Q: What does PBEsol+D3(BJ) give for the (100) face of Ga2AlN2P (Imm2) (slab thickness = 5.1 Å) (remark: doubtful: it includes the strain energy of another functional's geometry)?
A: The surface formation energy is 1.74 J/m².

Task: estimate the DFT-LDA result for the (11-20) face of Ti2WMoC4 (R3m) (slab thickness = 7.6 Å).
Answer: electronic DOS in a window of about ±0.2 eV centered on the Fermi energy 0.432 states/eV per atom

Q: What does r2SCAN meta-GGA give for RhCo6Ni (P4/mmm)?
A: The electronic DOS in a window of about ±0.4 eV centered on the Fermi energy is 0.845 states/eV per atom, the spin polarization around the Fermi energy is -66.00 % and the largest on-site spin moment is 1.996 Bohr magnetons.

Task: estimate the r2SCAN meta-GGA result for Cu_Au (site 1 of 3) in Y4PtAu3 (Pmm2) (1 out of 12).
Answer: lattice parameter along the a axis 3.763 angstrom, cell length b 4.604 angstrom, unit cell dimension c 10.74 angstrom, ⟨d⟩ from the doped site to its 9 NNs 2.943 angstrom and per-atom volume change ΔV/V0 -0.550 %

Task: estimate the GW (G0W0@r²SCAN) result for Zn2ZrTi3O10 (Cm).
Answer: calculated band gap Eg 4.67 eV

Q: What does r²SCAN+rVV10 give for the (001) face of cobalt tellurite (Pnma) (slab thickness = 7.9 Å) (remark: not the ground state)?
A: The largest on-site spin moment is 2.633 Bohr magnetons.

Task: estimate the MACE-MPA-0 (machine-learned potential) result for Zr_Hf in Sr2HfSnO6 (P21/c) (1 out of 4).
Answer: energy of substitution 0.75 eV

In the lab, VRh (P4/mmm) shows a volume of 13.58 Å³/atom (diffraction).
Q: What does DFT (PBEsol) give for VRh (Cmmm)?
A: The cell volume per atom is 13.2 Å³ per atom.

Q: What does PBEsol+DMFT give for cobalt distannide (I4/mcm)?
A: The largest screened d-shell local moment in the paramagnetic phase is 0.176 Bohr magnetons and the maximum equal-time d-shell moment is 1.392 Bohr magnetons.

Task: estimate the OFR2 result for CaAg3Ga3 (P21/m).
Answer: electronic DOS in a window of about ±0.4 eV centered on the Fermi energy 0.363 states/eV per atom

In experiments on Nb5Te4 (I4/m), the volume is 21.63 Å³/atom (diffraction).
Task: estimate the DFT (PBEsol) result for Nb5Te4 (I4/m).
Answer: cell volume per atom 21.3 Å³ per atom

Task: estimate the DFT-LDA result for Sn2Sb3O10 (C2/m) (remark: doubtful: the average over energy may be far from the value at the Fermi level itself, and can even change the other way).
Answer: electronic DOS in a window of about ±0.4 eV centered on the Fermi energy 0.191 states/eV per atom

Task: estimate the DFT (PBEsol) result for La4SeS3O4 (Cm).
Answer: excess enthalpy over a mechanical mixture of Cmce LaSO and Cmce LaSeO 3.848 meV/atom

Task: estimate the r²SCAN+rVV10 result for Y_La in La2SnI2 (R-3m) (1 out of 14).
Answer: energy of substitution 0.27 eV

Q: What does BEEF-vdW give for the (10-10) face of Pd2NiSb6 (P-31m) (slab thickness = 22.9 Å)?
A: The electronic DOS in a window of about ±0.2 eV centered on the Fermi energy is 0.509 states/eV per atom.

Task: estimate the HSE06 hybrid DFT result for a neutral Ag vacancy (site 1 of 2) in RbAgBr3 (I4/m) (30-atom cell).
Answer: electronic DOS in a window of about ±0.4 eV centered on the Fermi energy 0.219 states/eV per atom